Simulation summary

The (10-10) surface of Sc2BiP (P63/mmc) was studied in r2SCAN+rVV10, where its electron work function equals 4.5 eV. Within DFT-r2SCAN, the orthorhombic SrNiIn4 (100) surface (Cmcm, no. 63) (no spin) is found to have an electron work function of 3.8 eV. The (110) surface of FeNiAl5 (Cmcm) (no spin) was studied in DFT-r2SCAN, where its electron work function equals 4.4 eV. Within DFT-r2SCAN, the orthorhombic ordered LiMg0.25Hg0.75 (010) surface (Immm, no. 71) is found to have an electron work function of 3.5 eV. the hexagonal YbHg2 (11-22) surface (P6/mmm, no. 191) was studied in DFT-r2SCAN, where its electron work function equals 3.5 eV. Within DFT-r2SCAN, the (11-20) surface of Hf5Sn3 (P63/mcm) is found to have an electron work function of 4.6 eV. the orthorhombic YAu (101) surface (Cmcm, no. 63) was studied in DFT-r2SCAN, where its electron work function equals 3.4 eV. the trigonal Ti3C2 (10-12) surface (P-3m1, no. 164) was studied in DFT-r2SCAN, where its electron work function equals 3.8 eV. the tetragonal Ti2Pt (102) surface (I4/mmm, no. 139) was studied in DFT-r2SCAN, where its electron work function equals 3.8 eV. Within DFT-r2SCAN, the tetragonal MgSn (201) surface (P4/mmm, no. 123) is found to have an electron work function of 3.7 eV. the orthorhombic Ni3RhZn4 (110) surface (Pmmm, no. 47) (no spin) was studied in DFT-r2SCAN, where its electron work function equals 4.6 eV. the hexagonal Zr5ZnSn3 (11-20) surface (P6_3/mcm, no. 193) was studied in DFT-r2SCAN, where its electron work function equals 4.2 eV. the orthorhombic Mn3Sn2 (201) surface (Pnma, no. 62) was studied in DFT-r2SCAN, where its electron work function equals 4.3 eV. the hexagonal WAl5 (11-22) surface (P6_322, no. 182) was studied in DFT-r2SCAN, where its electron work function equals 4.3 eV. the A15 Mo3Ge (100) surface was studied in DFT-r2SCAN, where its electron work function equals 4.3 eV. the orthorhombic TcNi2 (001) surface (Immm, no. 71) (no spin) was studied in DFT-r2SCAN, where its electron work function equals 5.1 eV. Within r2SCAN+rVV10, the (01-12) surface of Th2Zn2Te (R-3m) is found to have an electron work function of 4.1 eV. the rhombohedral GaSn2Bi (11-20) surface (R3m, no. 160) was studied in r2SCAN+rVV10, where its electron work function equals 4.3 eV. Within r2SCAN+rVV10, the tetragonal Ni7InAs2 (116) surface (I4/mmm, no. 139) (no spin) is found to have an electron work function of 4.8 eV. The (212) surface of CrPd2Cu (P4/mmm) was studied in DFT-r2SCAN, where its electron work function equals 4.5 eV. Within DFT-r2SCAN, the tetragonal Sc2RhAl (101) surface (P4/mmm, no. 123) is found to have an electron work function of 3.5 eV. the tetragonal Fe2Pt (112) surface (I4_1/amd, no. 141) was studied in DFT-r2SCAN, where its electron work function equals 4.4 eV. Within DFT-r2SCAN, the monoclinic Sc3Zr2N4 (103) surface (C2/m, no. 12) is found to have an electron work function of 2.6 eV. Within DFT-r2SCAN, the trigonal Sc3Cu2Ga (11-20) surface (P-3m1, no. 164) is found to have an electron work function of 3.8 eV. the orthorhombic TaW3 (110) surface (Immm, no. 71) was studied in r2SCAN+rVV10, where its electron work function equals 4.5 eV. the cubic ordered Mg0.5Cd0.5Ag (311) surface (Fm-3m, no. 225) was studied in DFT-r2SCAN, where its electron work function equals 4.0 eV. The (321) surface of La2InTe (Fm-3m) was studied in DFT-r2SCAN, where its electron work function equals 3.1 eV. the orthorhombic ErIrGe2 (103) surface (Immm, no. 71) was studied in DFT-r2SCAN, where its electron work function equals 4.1 eV. the tetragonal Th2In (312) surface (I4/mcm, no. 140) was studied in DFT-r2SCAN, where its electron work function equals 3.4 eV. the trigonal Co7Ni2 (2-1-11) surface (P-31m, no. 162) was studied in DFT-r2SCAN, where its electron work function equals 5.0 eV. the hexagonal Y5Si3 (0001) surface (P6_3/mcm, no. 193) was studied in DFT-r2SCAN, where its electron work function equals 2.4 eV. Measurements on Y5Si3 (P63/mcm) find a work function of 3.5 eV. the tetragonal In2Ga (332) surface (I4/mcm, no. 140) was studied in r2SCAN+rVV10, where its electron work function equals 4.1 eV.